DFT results

Crystal & Symmetry & Case & Method & Remark & Result & observed \\
\hline
tetragonal Hf$_{3}$SiO$_{8}$ & I$\bar{4}$2m & - & hybrid DFT (HSE06) & - & crystallographic density D$_{x}$ 9.075 g/cc; average nearest-neighbor distance 1.879 Å; lattice parameter a 4.935 Å; lattice parameter c 10.39 Å; ⟨d⟩ from the Si site to its 4 NNs 1.660 Å & - \\
orthorhombic BiAg$_{2}$Cs & Pmmn & lattice fixed to that of CsNa$_{2}$Bi & DFT (r2SCAN) & - & calculated E$_{gap}$ 0.00 eV & - \\
Pb2HgSeTe2 & Imm2 & - & r2SCAN+rVV10 & - & formation energy from the elements -0.35 eV/atom & - \\
hexagonal Ga$_{2}$Zr & P6/mmm & - & SOGGA & without LO-TO splitting & maximum zone-center phonon frequency (no LO-TO splitting) 303 cm⁻¹ & - \\
monoclinic InYRbCsO$_{4}$ & P2/m & - & DFT (PBEsol) & - & calculated minimum direct band gap 2.668 eV & - \\
orthorhombic ordered Ga$_{0.25}$Al$_{0.75}$N & Amm2 & -0.5% biaxial strain parallel to (001) & DFT (PBEsol) & - & calculated minimum direct band gap 3.193 eV & Ga0.25Al0.75N (alloy, wurtzite, P63mc): band gap = 5.25 eV (film, 300 K, deep-UV photoluminescence) \\
orthorhombic Al$_{2}$InNAs$_{2}$ & Immm & - & DFT (PBEsol) & - & elastic Debye temperature θ$_{D}$ 388.9 K & - \\
AgCuIn2Te4 & I-42m & (001) plane strained biaxially by -1% & DFT (r2SCAN) & - & out-of-plane strain normal to (001) 1.266 % & - \\
tetragonal Si$_{7}$C & P$\bar{4}$m2 & -1.6% biaxial strain parallel to (110) & mBEEF & - & mean atomic volume 16.8 A^3/atom & - \\
Au2In3Sn & P-4m2 & - & PET-OMat-S (machine-learned potential) & without LO-TO splitting & maximum zone-center phonon frequency (no LO-TO splitting) 133 cm⁻¹ & - \\
AuB3 & P-6m2 & on the lattice of IrB3 & DFT (PBEsol) & - & electrical resistivity at 300 K 8.5 μΩ cm & - \\
tetragonal MgCs$_{2}$Cl$_{4}$ & I4/mmm & - & DFT (PBEsol) & - & mean high-frequency relative permittivity 2.793; directionally averaged long-wavelength refractive index 1.671; birefringence (n$_{e}$ − n$_{o}$) -0.018 & - \\
rhombohedral Mg$_{3}$RbCs$_{2}$H$_{9}$ & R$\bar{3}$m & - & hybrid DFT (HSE06) & - & calculated E$_{gap}$ 3.81 eV & - \\
HgZnTe2 & I-42d & - & N12 & - & calculated minimum direct band gap 0.166 eV & - \\
TaMoCN & Pmn21 & - & revTPSS & - & density of states N(E) averaged over approximately E$_{F}$ ± 0.2 eV 0.383 states/eV per atom & - \\
cubic GaSrBa & F$\bar{4}$3m & - & HISS & - & calculated E$_{gap}$ 0.00 eV & - \\
monoclinic Ni$_{3}$Na$_{2}$ & C2/m & - & DFT (r2SCAN) & - & calculated E$_{gap}$ 0.00 eV & - \\
WPtAl & P4/nmm & - & EAM (force field) & - & second-order elastic constant C$_{44}$ 56.16 GPa; Poisson's ratio from the Hill-averaged bulk and shear moduli 0.373; longitudinal acoustic velocity (polycrystalline average) 3.626 km s⁻¹; isotropic aggregate V$_{S}$ 1.633 km s⁻¹; elastic Debye temperature θ$_{D}$ 217.6 K & - \\
BaCa2Br6 & P-31m & - & DD-RSH-CAM & - & calculated minimum direct band gap 7.629 eV & - \\
rhombohedral ordered Mg$_{0.5}$Zn$_{0.5}$Se & R3m & +3% biaxial strain parallel to (0001) & hybrid DFT (HSE06) & - & calculated E$_{gap}$ 2.38 eV & - \\
orthorhombic ordered Ba$_{1.5}$Sr$_{1.5}$Zn & Immm & - & PET-MAD-S 1.6 (machine-learned potential) & - & G$_{VRH}$ 8.73 GPa; Young's modulus E in the Hill approximation 21.30 GPa; largest normal-mode wavenumber at the simulation cell's Brillouin-zone center 104.1 cm⁻¹; mixing energy relative to Sr$_{3}$Zn and Ba$_{3}$Zn in the P4/mmm structure 3.563 meV atom⁻¹; Poisson's ratio from the Hill-averaged bulk and shear moduli 0.220; longitudinal acoustic velocity (polycrystalline average) 2.545 km s⁻¹ & - \\
trigonal AuGeBi & P3m1 & - & DFT (PBEsol) & - & density of states N(E) averaged over approximately E$_{F}$ ± 0.4 eV 0.456 states/eV per atom & - \\
cubic InCuAgY & F$\bar{4}$3m & lattice fixed to that of ScAgCuIn & DFT (r2SCAN) & - & average nearest-neighbor distance 2.843 Å; ⟨d⟩ from the Y site to its 8 NNs 2.843 Å & - \\
orthorhombic Rh$_{4}$SrBaGe$_{2}$As$_{2}$ & Amm2 & - & DFT (PBEsol) & - & density of states N(E) averaged over approximately E$_{F}$ ± 0.4 eV 0.474 states/eV per atom; G$_{VRH}$ 40.13 GPa; Young's modulus E in the Hill approximation 101.8 GPa; largest normal-mode wavenumber at the simulation cell's Brillouin-zone center 262.2 cm⁻¹; mixing energy relative to BaRh$_{2}$GeAs and SrRh$_{2}$GeAs in the I4mm structure 12.27 meV atom⁻¹; Poisson's ratio from the Hill-averaged bulk and shear moduli 0.269 & - \\
rhombohedral ScCdSbTe & R3m & - & DFT (r2SCAN) & - & crystallographic density D$_{x}$ 4.750 g/cc; average nearest-neighbor distance 2.811 Å; lattice parameter a 4.652 Å; lattice parameter c 22.76 Å; ⟨d⟩ from the Sc site to its 4 NNs 2.831 Å & - \\
trigonal Cd$_{6}$S$_{2}$SeTe$_{3}$ & P3m1 & - & hybrid DFT (HSE06) & - & calculated E$_{gap}$ 0.86 eV & - \\
InGa5P6 & P3m1 & - & r2SCAN+SOC & doubtful: it includes the strain energy of another functional's geometry & formation energy from the elements -0.47 eV/atom & - \\
trigonal SnHfS$_{2}$Te$_{2}$ & P3m1 & - & r2SCAN+rVV10 & - & density of states N(E) averaged over approximately E$_{F}$ ± 0.2 eV 0.198 states/eV per atom & - \\
L12 PbPt$_{3}$ & - & - & rSCAN & - & mean atomic volume 17.2 A^3/atom & volume = 16.71 Å³/atom (diffraction) \\
Ru2Cu2Zn3Cd & Fmmm & -1% biaxial strain in the (001) plane & DFT (PBEsol) & - & density of states N(E) averaged over approximately E$_{F}$ ± 0.2 eV 0.406 states/eV per atom; ΔE vs. the undeformed cell 2.338 meV atom⁻¹; mean in-plane stress σ$_{∥}$ (positive = tensile) -2.960 GPa & - \\
tetragonal AlRhCaSi$_{2}$ & I$\bar{4}$m2 & - & hybrid DFT (HSE06) & - & calculated E$_{gap}$ 0.00 eV & - \\
orthorhombic Pt$_{3}$Pd$_{3}$Co$_{2}$ & Fmmm & - & DFT (PBEsol) & - & bulk modulus B$_{0}$ 235 GPa & - \\